Simulation summary

monoclinic Al4CaMg8 (C2/m, monoclinic), neutral calcium interstitial, 26-atom supercell, referenced to the pure elements by hybrid DFT (HSE06) (remark: doubtful: it includes the strain energy of another functional's geometry) -> energy of formation 2.22 eV
monoclinic Ga2Hf2Pt (C2/m, monoclinic), (100) slab, film thickness 9.0 Å by DFT (PBEsol) -> surface formation energy 2.03 J/m2
Co5Ag3 (P3m1) by DFT (PBEsol) -> bulk modulus 170 GPa
tetragonal GeIn2N4Zn (I-42m, tetragonal), (100) slab, film thickness 9.5 Å by hybrid DFT (HSE06) -> calculated direct gap E_g,dir 0.212 eV
matlockite-type yttrium oxychloride, (100) slab, film thickness 9.7 Å by DFT (PBEsol) -> surface formation energy 0.85 J/m2
rhombohedral Al3Ga2N4P (R3m, rhombohedral), carbon substitutional on nitrogen (site 3 of 4), 1-in-12 replacement by DFT (r2SCAN) -> mean density of states in a window of roughly ±0.4 eV centred on E_F 0.041 states/eV per atom
trigonal Cl6CrNaTl2 (P-3m1, trigonal), (11-20) slab, film thickness 13.8 Å by TASK -> magnetic moment per atom 0.30 μB per atom
Cs2CdPb (Cmcm) by DFT (PBEsol) (remark: doubtful: the gap is so narrow that the bands may be inverted) -> directionally averaged hole effective mass (harmonic mean) 0.444 m0
cubic Br3SbSr3 (Pm-3m, cubic) by DFT (r2SCAN) -> a-axis length 6.435 Å
cubic Cr2VW (Fm-3m, cubic), (110) slab, film thickness 4.2 Å by MVS -> mean density of states in a window of roughly ±0.2 eV centred on E_F 1.473 states/eV per atom
delafossite CuO2Sc (R-3m, rhombohedral) by DFT (PBEsol) -> mean atomic volume 12.5 Å³/atom; vs lab value: volume 12.75 Å³/atom (diffraction)
InGaSSe2 (R3m), sheet, 1 layer by rev-vdW-DF2 -> heat of formation -0.54 eV per atom
orthorhombic Ca2In3 (Fdd2, orthorhombic), (100) slab, film thickness 10.8 Å by DFT (r2SCAN) -> surface formation energy 0.74 J/m2
tetragonal O12VW4 (I4/mmm, tetragonal) by PBEsol+DMFT -> largest lasting magnetic moment of any d shell in the paramagnetic regime 2.813 μ_B, largest equal-time local magnetic moment of any d shell 2.925 μ_B
orthorhombic lithium hydrogen selenide (Ama2, orthorhombic) by AFQMC -> E_coh 2.971 eV per atom
orthorhombic IrMgP (Pnma, orthorhombic), neutral hydrogen at an interstitial site, 24-atom supercell, referenced to the pure elements by r2SCAN-L (remark: doubtful: it includes the strain energy of another functional's geometry) -> energy of formation 0.77 eV